Compound  Symmetry  System  Theory  Result  measured
zinc silicon nitride  R3̄m  under uniaxial strain of +2.4% in the [0001] direction  PBEsol  a-axis length 2.812 Å; unit-cell parameter c 15.26 Å; crystallographic density Dx 5.793 g cm⁻³; average nearest-neighbor distance 1.995 Å; minimum distance from Si to its nearest neighbors 1.918 Å; maximum distance from Si to its first-shell neighbors 1.918 Å  -
ZnMg₃Si₂O₈  Cm  -  HSE06  a-axis length 9.405 Å; lattice constant b 2.760 Å; unit-cell parameter c 9.415 Å; crystallographic density Dx 4.383 g cm⁻³; average nearest-neighbor distance 1.847 Å; ∠(a, c) of the conventional cell 90.01 deg  -
MgMoO4  Cmcm  -  r2SCAN+rVV10  a-axis length 5.729 Å; lattice constant b 8.548 Å; unit-cell parameter c 6.289 Å; crystallographic density Dx 3.974 g cm⁻³; average nearest-neighbor distance 1.810 Å; minimum Mo–neighbor distance d_min 1.733 Å  -
BiCd₂Ag₃O₆  C2/m  (010) biaxial strain, ε = -3%  r²SCAN  a-axis length 5.659 Å; lattice constant b 10.50 Å; unit-cell parameter c 6.486 Å; crystallographic density Dx 7.726 g cm⁻³; average nearest-neighbor distance 2.070 Å; minimum distance from Bi to its nearest neighbors 2.091 Å  -
Sn₆SiO₈  F4̄3m  -  r²SCAN  a-axis length 10.36 Å; crystallographic density Dx 5.189 g cm⁻³; average nearest-neighbor distance 1.938 Å; average distance d_avg from Sn to the 2 nearest atoms 2.081 Å  -
Ni2SnSb  P-6m2  +1.2% biaxial strain in the (0001) plane  r²SCAN  a-axis length 3.985 Å; unit-cell parameter c 5.008 Å; crystallographic density Dx 8.626 g cm⁻³; average nearest-neighbor distance 2.549 Å; minimum distance from Sn to its nearest neighbors 2.626 Å; maximum distance from Sn to its first-shell neighbors 2.626 Å  -
HfZnO₃  R3c  -  r²SCAN  a-axis length 5.282 Å; unit-cell parameter c 14.33 Å; crystallographic density Dx 8.399 g cm⁻³; average nearest-neighbor distance 2.002 Å  -
ordered Mg₀.₇₅Zn₀.₂₅O  Pmm2  -  r²SCAN  a-axis length 3.479 Å; lattice constant b 4.220 Å; unit-cell parameter c 6.020 Å; crystallographic density Dx 3.801 g cm⁻³; average nearest-neighbor distance 2.002 Å  -
α-quartz germania  P3₁21  under uniaxial strain of -1.6% in the [11̄00] direction  r²SCAN  a-axis length 4.935 Å; unit-cell parameter c 5.688 Å; crystallographic density Dx 4.300 g cm⁻³; average nearest-neighbor distance 1.742 Å; minimum distance from O to its nearest neighbors 1.741 Å; maximum distance from O to its first-shell neighbors 1.749 Å  unstrained GeO2 (hexagonal, P3121): a = 4.986, c = 5.647 Å; unstrained GeO2 (hexagonal, α-quartz type, P3121): density 4.228 g/cm³
AgYBaSe₃  Cmcm  -  HSE06  a-axis length 4.271 Å; lattice constant b 14.22 Å; unit-cell parameter c 10.74 Å; crystallographic density Dx 5.814 g cm⁻³; average nearest-neighbor distance 2.773 Å  a = 4.239, b = 14.03, c = 10.636 Å (diffraction, on the paper's own axes)
ScZrY₂P₂  Immm  -  r²SCAN  a-axis length 4.020 Å; lattice constant b 4.043 Å; unit-cell parameter c 15.40 Å; crystallographic density Dx 4.989 g cm⁻³; average nearest-neighbor distance 2.870 Å; minimum distance from Sc to its nearest neighbors 2.838 Å  -
ZnLiKS₂  I4̄m2  -  HSE06  a-axis length 3.959 Å; unit-cell parameter c 13.32 Å; crystallographic density Dx 2.793 g cm⁻³; average nearest-neighbor distance 2.600 Å  -
Pt₄S₂Se₅Te  P3m1  (0001) biaxial strain, ε = +1%  r2SCAN+D3(BJ)  a-axis length 3.760 Å; unit-cell parameter c 20.37 Å; crystallographic density Dx 9.099 g cm⁻³; average nearest-neighbor distance 2.508 Å; minimum distance from S to its nearest neighbors 2.453 Å; maximum distance from S to its first-shell neighbors 2.455 Å  -
fluorite-type lanthanum dihydride  Fm3̄m  -  r²SCAN  a-axis length 5.666 Å; crystallographic density Dx 5.145 g cm⁻³; average nearest-neighbor distance 2.454 Å; average distance d_avg from La to the 8 nearest atoms 2.454 Å  a = 5.669 Å (X-ray powder camera), density 5120 kg/m³, or 5.12 g/cm³
GeSi₆C  P3m1  -  r²SCAN  a-axis length 3.674 Å; unit-cell parameter c 12.30 Å; crystallographic density Dx 2.923 g cm⁻³; average nearest-neighbor distance 2.216 Å; minimum distance from Si to its nearest neighbors 2.189 Å; maximum distance from Si to its first-shell neighbors 2.362 Å  -
fluorite-type cobalt disilicide  -  (111) biaxial strain, ε = -1%  r²SCAN  a-axis length 5.294 Å; crystallographic density Dx 5.155 g cm⁻³; average nearest-neighbor distance 2.289 Å; minimum distance from Co to its nearest neighbors 2.289 Å; maximum distance from Co to its first-shell neighbors 2.303 Å; perpendicular strain ε⊥ along the (111) normal 0.798 %  unstrained CoSi2 (CaF2 type, Fm-3m): density 4.92 g/cm³; unstrained CoSi2 (fluorite type, Fm-3m): a = 5.376 Å
Ta₂AlScO₈  Imm2  -  r²SCAN  a-axis length 6.588 Å; lattice constant b 6.616 Å; unit-cell parameter c 6.101 Å; crystallographic density Dx 7.017 g cm⁻³; average nearest-neighbor distance 1.950 Å  -
PtNa₂Se₂  Cmc2₁  -  r²SCAN  a-axis length 3.709 Å; lattice constant b 10.75 Å; unit-cell parameter c 11.31 Å; crystallographic density Dx 5.880 g cm⁻³; average nearest-neighbor distance 2.674 Å; average distance d_avg from Pt to the 4 nearest atoms 2.482 Å  -
SnGe  C2/m  at 2 GPa  r²SCAN  a-axis length 14.14 Å; lattice constant b 4.286 Å; unit-cell parameter c 7.435 Å; crystallographic density Dx 5.722 g cm⁻³; average nearest-neighbor distance 2.534 Å  -
Sn2Se3  C2/m  -  r2SCAN+rVV10  a-axis length 6.921 Å; lattice constant b 3.994 Å; unit-cell parameter c 9.687 Å; crystallographic density Dx 6.055 g cm⁻³; average nearest-neighbor distance 2.778 Å; average distance d_avg from Se to the 3 nearest atoms 2.802 Å  -
LaTeO3F  P-1  +0.5% uniaxial strain along [100]  r²SCAN  a-axis length 4.654 Å; lattice constant b 6.936 Å; unit-cell parameter c 7.405 Å; crystallographic density Dx 4.701 g cm⁻³; average nearest-neighbor distance 2.028 Å; minimum distance from Te to its nearest neighbors 1.847 Å  -
AgAu  Pmma  -  PBEsol  a-axis length 4.761 Å; lattice constant b 2.828 Å; unit-cell parameter c 4.996 Å; crystallographic density Dx 15.05 g cm⁻³; average nearest-neighbor distance 2.828 Å  -
Pt2Si  I4/mmm  -1% uniaxial strain along [001]  r²SCAN  a-axis length 3.955 Å; unit-cell parameter c 5.900 Å; crystallographic density Dx 15.05 g cm⁻³; average nearest-neighbor distance 2.467 Å; minimum distance from Pt to its nearest neighbors 2.467 Å; maximum distance from Pt to its first-shell neighbors 2.950 Å  unstrained Pt2Si (I4/mmm): density 16.268 g/cm³ (X-ray); unstrained Pt2Si (ZrH2 type, I4/mmm): a = 3.93, c = 5.92 Å
RuHfI₆  P3̄1m  (0001) biaxial strain, ε = -1.5%  HSE06+D3  a-axis length 7.247 Å; unit-cell parameter c 6.488 Å; crystallographic density Dx 5.858 g cm⁻³; average nearest-neighbor distance 2.725 Å; minimum distance from Ru to its nearest neighbors 2.712 Å; maximum distance from Ru to its first-shell neighbors 2.712 Å  -